First-principles data

zinc-blende InAs (F-43m) was studied in GFN1-xTB (tight binding), where its mean atomic volume equals 28.2 Å³/atom. In the lab, it shows a volume of 27.79 Å³/atom (diffraction).

hexagonal NbTe4W (P-6m2, no. 187) was studied in rev-vdW-DF2, where its mean atomic volume equals 26.0 Å³/atom.

orthorhombic Ag2CoCu (Pmm2, no. 25) (pressurized to 3 GPa) was studied in SevenNet-0 (machine-learned potential), where its mean atomic volume equals 14.6 Å³/atom.

L12 Fe3Pt (Pm-3m) was studied in DFT-PBE, where its mean atomic volume equals 13.0 Å³/atom. As measured, it has a volume of 12.97 Å³/atom (diffraction).